Calculated properties

Calculations on Ni2B (space group I4/mcm) with PBE0 yield an average volume per atom of 8 Å^3/atom. Measurements on Ni2B (I4/mcm) find a volume of 8.82 Å³/atom (diffraction). With LAK, we obtain for δ-NaAsSe2 an average volume per atom of 28 Å^3/atom. Experimentally, it has a volume of 26.13 Å³/atom (diffraction). Calculations on alpha-TiPt with r2SCAN+rVV10 yield an average volume per atom of 15 Å^3/atom. Measurements on TiPt (Pm-3m) find a volume of 16.26 Å³/atom (diffraction). Calculations on monoclinic PbCrO4 with revPBE+D3 (remark: D3 may have made this false) yield an average volume per atom of 15 Å^3/atom. When it is measured, the volume is 14.62 Å³/atom (diffraction). Calculations on pretulite (ScPO4) with revPBE yield an average volume per atom of 11 Å^3/atom. As measured, it has a volume of 10.50 Å³/atom (diffraction). Calculations on rock-salt LaSb (space group Fm-3m) with RPBE yield an average volume per atom of 36 Å^3/atom. In the lab, LaSb (Fm-3m) shows a volume of 34.17 Å³/atom (diffraction). Calculations on chalcopyrite CdSnAs2 (space group I-42d) with optB88-vdW yield an average volume per atom of 29 Å^3/atom. Calculations on α-BeSO4 with MACE-MPA-0 (a learned potential that was trained on PBE), at its own relaxed structure and not DFT's yield an average volume per atom of 12 Å^3/atom. In experiments on it, the volume is 11.59 Å³/atom (diffraction). Calculations on LuCoC2 (space group Amm2) with RPBE yield an average volume per atom of 12 Å^3/atom. With DFT-HSE06, we obtain for NaCeP2Se6 (space group P21/c) an average volume per atom of 27 Å^3/atom. Measurements on NaCeP2Se6 (P21/c) find a volume of 25.52 Å³/atom (293 K, diffraction). With revPBE+D3, we obtain for thenardite-type Cd2SiO4 an average volume per atom of 13 Å^3/atom. Calculations on columbite MnNb2O6 with DFT-r2SCAN yield an average volume per atom of 12 Å^3/atom. Measurements on it find a volume of 11.73 Å³/atom (diffraction). Calculations on PdCrO2 (space group R-3m) with HSE06+D3 yield an average volume per atom of 11 Å^3/atom. Calculations on In4Te3 (space group Pnnm) with HSE06+D3 yield an average volume per atom of 30 Å^3/atom. In the lab, it shows a volume of 31.62 Å³/atom (diffraction). With revTPSS, we obtain for pyrope (Mg3Al2Si3O12) an average volume per atom of 9 Å^3/atom. As measured, it has a volume of 9.40 Å³/atom (diffraction). Calculations on lillianite Pb3Bi2S6 with revPBE+D3 yield an average volume per atom of 25 Å^3/atom. As measured, Pb3Bi2S6 (Cmcm) has a volume of 25.89 Å³/atom (diffraction).